[PBEsol] Na3AuO [Pm-3m]: hole eff. mass (directional harmonic avg.) = 0.611 mₑ
[r²SCAN] (111) vacancy-ordered double perovskite rubidium hexachloropalladate surface [Fm3̄m], 22.8 Å thin film: surface energy per unit area = 0.10 J/m2
[PET-OMAD-S (machine-learned potential)] hexagonal molybdenum mononitride [P6₃/mmc], neutral Mo-site vacancy (V_Mo) (site 2 of 2), in the molybdenum-rich limit, using a cell of 32 atoms: formation enthalpy = 0.26 eV
[PBE] hexagonal NaBaP [P6̄2m] (remark: doubtful: it includes the strain energy of another functional's geometry): formation energy from the elements = -0.79 eV/atom
[SevenNet-l3i5 (machine-learned potential)] trigonal SnGeSi [P3m1], neutral Ge antisite on the Si site (Ge_Si) (next to 3 Ge and 1 Sn), supercell size: 24 atoms, reference: pure elements: formation enthalpy = -0.33 eV
[PBE+D3(BJ)] InGaSe2 [R3m], sheet, 2 layers (remark: doubtful): electron affinity (EA) = 4.67 eV
[CHGNet 0.3.0 (machine-learned potential)] tetragonal VNbO₄ [P4̄2₁m] (remark: without LO-TO splitting): ω_max(Γ) = 728 cm⁻¹
[r²SCAN] (010) orthorhombic Ca₂In surface [Pnma], 8.0 Å thin film: workfunction = 3.26 eV
[r2SCAN+SOC] WGeSi [C2/m]: near-Fermi-level density of states (DOS, window half-width ≈ 0.4 eV) = 0.159 states/eV per atom
[rSCAN] BaSrCu4O4 [I-4m2]: theoretical bandgap energy = 1.95 eV
[PBEsol] (110) NaCl-type cerium monosulfide surface, 9.9 Å thin film: near-Fermi-level density of states (DOS, window half-width ≈ 0.2 eV) = 3.110 states/eV per atom
[LDA] low cristobalite (silicon dioxide), neutral Si-site vacancy (V_Si), 24-atom host supercell: net spin magnetic moment per cell = 4 Bohr magnetons, maximum spin magnetic moment on a single atom = 0.727 Bohr magnetons
[r²SCAN] nickel disilicide, (111) film, ca. 9 Å thick, outermost silicon exchanged for platinum: near-Fermi-level density of states (DOS, window half-width ≈ 0.2 eV) = 0.404 states/eV per atom
[optB88-vdW] rhombohedral GeSb₂Se₂Te₂ [R3m], neutral Sb-site vacancy (V_Sb) (next to 6 Se), supercell size: 28 atoms, reference: pure elements (remark: doubtful: it includes the strain energy of another functional's geometry): formation enthalpy = 0.90 eV
[PBEsol+D3] LiBO2 [I-42d], neutral H interstitial, 32-atom cell: net spin magnetic moment per cell = 1 Bohr magnetons, maximum spin magnetic moment on a single atom = 0.436 Bohr magnetons
[LDA] tungstenite (tungsten disulphide) [P6₃/mmc]: mean atomic volume = 17.0 A^3/atom [expt.: volume 17.68 Å³/atom (diffraction)]
[PBEsol] NbP2O7 [Pa-3], Bi substituting for Nb, 1 in 4: lattice parameter a = 8.381 Å, mean dopant-site bond length (CN = 6) = 2.326 Å, change in cell volume per atom = 0.974 %
[PBE] triclinic Au₂BiSbTe₄ [P1]: lattice parameter a = 4.690 Å, lattice parameter b = 7.699 Å, c-axis length = 14.68 Å
[PBE] D8₈ Mn₅Si₃, Co replacing Mn (Co_Mn) (8-fold site), with 5% cobalt: lattice parameter a = 6.886 Å, c-axis length = 4.772 Å, mean dopant-site bond length (CN = 8) = 2.402 Å, change in cell volume per atom = -0.324 %
[LDA] monoclinic Si₄CGe₃ [Pm], S replacing C (S_C) (site 2 of 2), 1 of 4 replaced (remark: doubtful): net spin magnetic moment per cell = 0.000 Bohr magnetons
[PBE0@PBE] BAlN₂, (11-20) film, approximately 9 Å thick, indexed in the unit cell of the ordered structure: E_vac − E_VBM = 6.38 eV
[r2SCAN+rVV10] (001) orthorhombic LaMnSi₂ surface [Cmcm], 8.0 Å thin film (remark: doubtful: it includes the strain energy of another functional's geometry): surface energy per unit area = 1.51 J/m2
[PW91] Ta4NbVC4 [C2/m]: near-Fermi-level density of states (DOS, window half-width ≈ 0.4 eV) = 0.384 states/eV per atom
[PBEsol] tantalum monocarbide, (001) film, ca. 9 Å thick, outermost tantalum exchanged for niobium: near-Fermi-level density of states (DOS, window half-width ≈ 0.2 eV) = 0.420 states/eV per atom